Computed values

We ran MACE-MPA-0 (machine-learned potential) on FeBe3 (P4/mmm) (-0.8% uniaxial strain along [110]) (remark: not the ground state) and found that its atomic volume is 8.1 Å^3/atom.
We ran DFT (PBEsol) on BeZn2Se3 (Imm2) and found that its atomic volume is 20.4 Å^3/atom.
We ran PET-OMat-S (machine-learned potential) on Ni3InSn2 (P6/mmm) (-3% biaxial strain in the (0001) plane) and found that its atomic volume is 16.8 Å^3/atom.
When Sr2NiCuSb2 (P-6m2) (+2.4% (0001) biaxial strain) is calculated with MACE-MPA-0 (machine-learned potential), the atomic volume is 26.7 Å^3/atom.
When Cu3Ga (Fm-3m) is calculated with PET-OMat-S (machine-learned potential), the atomic volume is 12.6 Å^3/atom.
When TiCoSi (P-62m) is calculated with DFT (PBEsol), the atomic volume is 12.6 Å^3/atom.
We ran hybrid DFT (HSE06) on L21 HfCu2Al and found that its atomic volume is 14.9 Å^3/atom.
We ran TM on Ta2O5 (Pmmn) and found that its atomic volume is 14.0 Å^3/atom. Experimentally, Ta2O5 (Pmmm) has a volume of 12.73 Å³/atom (diffraction).
We ran hybrid DFT (HSE06) on CsVBr6 (C2/m) and found that its atomic volume is 38.7 Å^3/atom.
We ran AM05 on Ga4As2BiP (I-4) (+1.6% (110) biaxial strain) and found that its atomic volume is 25.1 Å^3/atom.
We ran BEEF-vdW on TaCoRh (C2/m) (-1% (001) biaxial strain) and found that its atomic volume is 14.0 Å^3/atom.
When Rb2RuClBr5 (I4mm) is calculated with mBEEF (remark: doubtful: the cell isn't fully relaxed), the atomic volume is 32.8 Å^3/atom.